{"compound": "WMoSe4", "space_group": "P-6m2, hexagonal", "observed": "Mo0.5W0.5Se2 (monolayer, P63/mmc): optical gap = 1.65 eV (monolayer, 12 K, photoluminescence)", "method": "HSE03", "calculated max. energy gap near EF [eV]": 1.238, "calculated E_LUMO − E_HOMO [eV]": 1.238}
{"compound": "HfZr(11-20) surface", "space_group": "P-6m2, hexagonal", "system": "7.9 Å film", "method": "WC", "remark": "doubtful", "average DOS within approximately ±0.2 eV of the Fermi level [states/eV per atom]": 0.918}
{"compound": "SnOS", "space_group": "P213", "system": "(001) surface, 5.7 Å film", "method": "GGA-PBE", "E_vac − E_VBM [eV]": 6.00}
{"compound": "In3AsSb2", "space_group": "P-3m1", "system": "neutral H interstitial, 24-atom cell, from the pure elements", "method": "PET-OMAD-S (machine-learned potential)", "ΔEf [eV]": 0.48}
{"compound": "SiGe", "space_group": "Cm", "observed": "Si0.5Ge0.5 (alloy, amorphous): optical gap = 1.43 eV (film, hydrogenated a-Si,Ge:H, about 50 at.% Ge, magnetron sputtered, Tauc plot)", "method": "r²SCAN", "calculated max. energy gap near EF [eV]": 0.221, "calculated E_LUMO − E_HOMO [eV]": 0.221}
{"compound": "baddeleyite (ZrO2)", "system": "(0 1 0) face, 5.2 Å film", "observed": "ZrO2 (phase not stated): electron affinity = 2.4 eV", "method": "GGA-PBE", "E_vac − E_CBM [eV]": 1.72}
{"compound": "NiAl(10-10) surface", "space_group": "R-3m, rhombohedral", "system": "8.7 Å film", "method": "DFT-LDA", "average DOS within approximately ±0.2 eV of the Fermi level [states/eV per atom]": 0.574}
{"compound": "In3AlGa2S3Se3", "system": "Te replacing Se in a sheet, 1 in 9", "method": "GGA-PBEsol", "remark": "doubtful", "E_vac − E_CBM [eV]": 4.29}
{"compound": "Hf2ZrTiN4", "space_group": "P2/m, monoclinic", "system": "O replacing N (next to 3 Hf, 2 Ti and 1 Zr), 12.5% O", "method": "r²SCAN", "unit-cell parameter a [Å]": 5.486, "cell parameter along the b axis [Å]": 3.179, "unit cell dimension c [Å]": 5.492, "doped-site bond distance d_avg, averaged over the 6 nearest neighbours [Å]": 2.352, "relative change in volume per atom [%]": 0.664}
{"compound": "Al2O3(11-20) surface", "space_group": "R3m, rhombohedral", "system": "9.1 Å film", "observed": "Al2O3 (phase not stated): mean surface energy = 0.905 J/m² (face)", "method": "vdW-DF-cx", "remark": "doubtful: it includes the strain energy of another functional's geometry", "specific surface energy [J/m2]": 1.80}
{"compound": "In3GaSe3S", "space_group": "P3m1, trigonal", "system": "neutral vacant Ga site, 32-atom cell", "method": "DFT-LDA", "remark": "doubtful", "total spin magnetic moment of the cell [μ_B]": 0.454, "largest local spin magnetic moment μ_spin [μ_B]": 0.062}
{"compound": "Pt", "method": "PW91", "average DOS within approximately ±0.4 eV of the Fermi level [states/eV per atom]": 1.564}
{"compound": "ScPdZnAl(1 1 0) surface", "space_group": "F-43m, cubic", "system": "6.8 Å film", "method": "GGA-PBEsol", "average DOS within approximately ±0.2 eV of the Fermi level [states/eV per atom]": 0.641}
{"compound": "MgV2O6", "space_group": "C2/m", "method": "GGA-PBEsol", "calculated max. energy gap near EF [eV]": 2.483, "calculated E_LUMO − E_HOMO [eV]": 2.483}
{"compound": "Fe2Co", "space_group": "Fmmm", "system": "(001) surface, 6.0 Å film", "method": "GGA-PBE", "specific surface energy [J/m2]": 2.49}
{"compound": "trigonal Te(0001) surface", "system": "4.0 Å film", "method": "LAK", "remark": "doubtful: it includes the strain energy of another functional's geometry", "specific surface energy [J/m2]": 0.47}
{"compound": "rock-salt MgSe", "space_group": "Fm-3m", "system": "(001) surface, 13.6 Å film", "method": "r²SCAN", "E_vac − E_VBM [eV]": 5.55}
{"compound": "K3P(0001) surface", "space_group": "P63/mmc, hexagonal", "system": "20.3 Å film", "method": "GGA-PBEsol", "remark": "doubtful: it includes the strain energy of another functional's geometry", "specific surface energy [J/m2]": 0.24}
{"compound": "PdNiInSb", "system": "(100) film, about 7 Å thick (on the ordered crystal's own axes)", "method": "r²SCAN", "calculated bandgap [eV]": 0.00}
{"compound": "wilkmanite (Ni3Se4)", "space_group": "C2/m", "observed": "band gap = 0 eV (metallic, no gap)", "method": "GGA-PBE", "calculated bandgap [eV]": 0.00}
{"compound": "RuNiGeSi", "space_group": "Pm, monoclinic", "method": "SevenNet-l3i5 (machine-learned potential)", "E_form [eV/atom]": -0.45}
{"compound": "Ag3Li2Cd", "space_group": "P-3m1, trigonal", "method": "GGA-PBEsol", "mass density [g cm⁻³]": 7.675, "mean nearest-neighbour (NN) spacing [Å]": 2.691, "unit-cell parameter a [Å]": 4.504, "unit cell dimension c [Å]": 5.541, "Cd–neighbour distance averaged over the 8 closest atoms [Å]": 2.828, "Li–neighbour distance averaged over the 8 closest atoms [Å]": 2.744}
{"compound": "CaGeN2", "space_group": "I-42d", "system": "Sb substituting for Ge, 1 in 8", "method": "PBE+D3(BJ)", "remark": "doubtful: it includes the strain energy of another functional's geometry", "substitutional energy [eV]": 2.75}
{"compound": "Ni3Sn2Sb2", "space_group": "C2/m, monoclinic", "method": "PET-OMat-S (machine-learned potential)", "remark": "without LO-TO splitting", "ω_max(Γ) [cm-1]": 229}
{"compound": "Sc4AlInN6", "space_group": "Cmmm, orthorhombic", "method": "GGA-PBE", "remark": "doubtful: the cell and its end members may not have kept one structure", "enthalpy of mixing ΔH_mix from the I4/mmm end members Sc2InN3 and Sc2AlN3 [meV atom⁻¹]": 20.91}
{"compound": "Al4GeO8", "space_group": "C2/m, monoclinic", "method": "HSE06@PBE", "calculated bandgap [eV]": 5.91}
{"compound": "Ta2TiC3", "space_group": "Immm, orthorhombic", "system": "neutral vacant C site (site 2 of 2), 30-atom cell", "method": "GGA-PBEsol", "average DOS within approximately ±0.4 eV of the Fermi level [states/eV per atom]": 0.304}
{"compound": "Ge3Sn", "space_group": "P-4m2, tetragonal", "method": "GGA-PBEsol", "average DOS within approximately ±0.4 eV of the Fermi level [states/eV per atom]": 0.068}
{"compound": "Ge3Si", "space_group": "P-1, triclinic", "system": "neutral vacant Ge site (next to 3 Ge and 1 Si), 32-atom cell, Si-rich", "method": "PET-OMAD-S (machine-learned potential)", "ΔEf [eV]": 2.47}
{"compound": "CsSbP2O8", "space_group": "P-3, trigonal", "system": "neutral vacant P site, 36-atom cell", "method": "PBEsol+D3", "total spin magnetic moment of the cell [μ_B]": 1, "largest local spin magnetic moment μ_spin [μ_B]": 0.582}
{"compound": "InAl2GaO6", "space_group": "R3, rhombohedral", "method": "DFT-LDA", "calculated bandgap [eV]": 2.80}
{"compound": "HgS", "space_group": "P63mc", "observed": "HgS (F-43m): volume = 25.05 Å³/atom (diffraction)", "method": "GGA-PBEsol", "cell volume per atom [Å3/atom]": 25.5}